DFT results

| Formula | Space group | Case | Theory | Remark | Result | experiment |
|---|---|---|---|---|---|---|
| Zn2SiO4-III | Pnma | +1% biaxial strain in the (010) plane | r²SCAN+D3(BJ)-ATM | - | calculated Eg^dir 3.361 eV | unstrained Zn2SiO4 (willemite, R-3): band gap 5.4 eV |
| SbTeCl | C2/m | on the lattice of SbSeCl | GW (G0W0 from r²SCAN) | - | calculated Eg^dir 1.424 eV | - |
| RbY2InS4 | P-6m2 | +2% biaxial strain in the (11-20) plane, other dimensions held | HSE06 | - | calculated Eg^dir 3.058 eV | - |
| InAl2As2Sb | Pm | - | HSE06 | - | calculated Eg^dir 0.867 eV | - |
| RbAgMgCl4 | I4mm | - | DD-r²SCANH | - | calculated Eg^dir 6.317 eV | - |
| MgCdS2 | R3m | - | LDA | - | calculated Eg^dir 1.963 eV | - |
| Lu2Hf2O7 | C2/m | on the lattice of La2Hf2O7 | HSE06 | - | calculated Eg^dir 5.468 eV | - |
| rhombohedral tricalcium silicate | - | +1% uniaxial strain along [0001] | M06-2X | - | calculated Eg^dir 7.092 eV | - |
| yttrium pentaphosphide (YP5) | P2_1/m | +1.6% uniaxial strain along [010] | HSE06 | - | calculated Eg^dir 1.336 eV; elastic strain energy 2.616 meV atom⁻¹; uniaxial stress σ (positive in tension) 2.590 GPa | - |
| HfZrSnS6 | Cm | +1% biaxial strain in the (001) plane | GLLB-SC | - | calculated Eg^dir 2.083 eV | - |
| Zn2GeSiN4 | I-42m | -3% uniaxial strain along [001], other dimensions held | evGW0@r²SCAN | - | calculated Eg^dir 3.815 eV | - |
| PbCd4Se5 | Imm2 | - | PBEsol+D3(BJ) | - | calculated Eg^dir 1.391 eV | - |
| Hg4ZnS2Te3 | R3m | - | PBE0 | - | calculated Eg^dir 0.455 eV | - |
| zinc telluride (ZnTe) | P6_422 | -2.4% uniaxial strain along [1-100] | HSEsol | - | calculated Eg^dir 1.406 eV | unstrained ZnTe (cubic, F-43m): band gap 2.26 eV (300 K) |
| layered hexagonal MgMoN2 | - | +2.4% biaxial strain in the (11-20) plane, other dimensions held | HSE06 | - | calculated Eg^dir 2.312 eV | - |
| Ga2Sc2BN5 | Imm2 | - | TPSS | - | calculated Eg^dir 1.896 eV | - |
| RbK2ReO4 | I-4 | at 5 GPa | HSE06 | - | calculated Eg^dir 3.726 eV | - |
| Cd3HgZn2S6 | P3m1 | - | HSE06 | - | calculated Eg^dir 1.827 eV | - |
| Ba2AgSb | R3m | - | HSE06 | - | calculated Eg^dir 1.127 eV | - |
| ThOHBr | R-3m | - | RS-DDH | - | calculated Eg^dir 5.600 eV | - |
| Cs2SbOF5 | I4mm | - | PBEsol | - | calculated Eg^dir 3.230 eV | - |
| Mg3Hf2TiIr3Ga3 | Imm2 | +3.6% biaxial strain in the (001) plane | HSE06 | - | calculated Eg^dir 1.602 eV | - |
| silicon phosphide (SiP) | R-3m | - | HSEsol | - | calculated Eg^dir 2.656 eV | SiP (Cmc21): band gap 1.71 eV |
| Be4SO3 | Amm2 | +1% biaxial strain in the (001) plane | HSE06 | - | calculated Eg^dir 4.264 eV | - |
| BaCa2I6 | R-3m | on the lattice of BaPb2I6 | HSE06 | - | calculated Eg^dir 4.654 eV | - |
| Ge3Si6C | Cm | +3% uniaxial strain along [001] | HISS | - | calculated Eg^dir 1.261 eV; elastic strain energy 11.59 meV atom⁻¹; uniaxial stress σ (positive in tension) 6.648 GPa | - |
| zinc-blende GaN | F-43m | +3% biaxial strain in the (110) plane | PBEsol | - | calculated Eg^dir 1.217 eV | unstrained GaN (cubic, F-43m): band gap 3.23 eV (300 K) |
| ordered Sc0.5Al0.5N | P-4m2 | at 6 GPa | r²SCANh | - | calculated Eg^dir 4.123 eV | - |
| perovskite lanthanum scandate | - | +1.2% uniaxial strain along [010] | HSE06 | - | calculated Eg^dir 5.849 eV | unstrained LaScO3 (Pnma): band gap 6.0 eV (onset of optical conductivity) |
| Na2InBiCl6 | R3 | - | PBEsol | - | calculated Eg^dir 2.772 eV | - |
| MgZn4Se2Te3 | R3m | -1% uniaxial strain along [1-100] | PBEsol | - | calculated Eg^dir 0.583 eV | - |
| GaBi3SeTe5 | Pm | - | LDA | doubtful: the gap is so narrow that the bands may be crossed or inverted | calculated Eg^dir 0.506 eV | - |